Simulation summary

formula & space group & system & method & remark & result & expt. \\
\hline
magnesium tin selenide (Mg$_{5}$Sn$_{3}$Se$_{8}$) & R-3m, no. 166 & - & PBEsol & doubtful: the gap is so narrow that the bands may be inverted & hole mass (harmonic mean over directions) 0.520 m_e & - \\
intermetallic SrTiPt$_{2}$Sn & I-4m2, no. 119 & - & rVV10 & - & theoretical band gap 0.00 eV & - \\
Mg2Au3Sb & P-3m1 & - & r2SCAN+SOC & - & volume 19.3 Å³/atom & - \\
copper silver aluminum selenide (CuAgAl$_{2}$Se$_{4}$) & I-4, no. 82 & - & LDA & - & volume 22.0 Å³/atom & - \\
silver gallium germanide (AgGa$_{2}$Ge) & P4/mmm, no. 123 & - & PBEsol & - & elastic constant C33 99.23 GPa; elastic constant C44 9.07 GPa; Drude plasma energy (mean over directions) 9.397 eV; Drude plasma energy (in the basal plane) 9.192 eV; Drude plasma energy (along c) 9.794 eV; resistivity times mean free path, ρλ (mean over directions) 7.581 10⁻¹⁶ Ω m² & - \\
Rb$_{2}$PBr$_{5}$ & I4mm, no. 107 & - & BLYP+D3(BJ) & without LO-TO splitting & top optical phonon 353 cm-1 & - \\
CoZrGe$_{2}$Si$_{2}$ & R3m, no. 160 & - & SevenNet-l3i5 (machine-learned potential) & without LO-TO splitting & top optical phonon 401 cm-1 & - \\
scandium silicide (ScSi$_{2}$) & Cmcm, no. 63 & - & r2SCAN+D3(BJ) & - & volume 16.4 Å³/atom & ScSi2 (P6/mmm): volume 14.97 Å³/atom (diffraction) \\
scandium molybdenum nitride (ScMoN$_{3}$) & Ama2, no. 40 & +1.5% (100) biaxial strain & rMS-RPBEl & - & energy relative to the unstrained cell 2.567 meV/atom; mean in-plane stress, positive in tension 2.421 GPa & - \\
geikielite (TiMgO$_{3}$) & R-3, no. 148 & under uniaxial strain of -3.6% in the [1-100] direction, other dimensions fixed & DD-PBE0 & - & theoretical smallest direct gap 5.875 eV & unstrained TiMgO3 (geikielite, R-3): band gap 3.7 eV \\
intermetallic VSn & P2$_{1}$3, no. 198 & - & PET-OMAD-S (machine-learned potential) & - & energy of formation 0.04 eV/atom & - \\
CdZn2WAs4 & I-42m & - & vdW-DF2 & - & density of states within about 0.2 eV of the Fermi level 0.280 states/eV per atom & - \\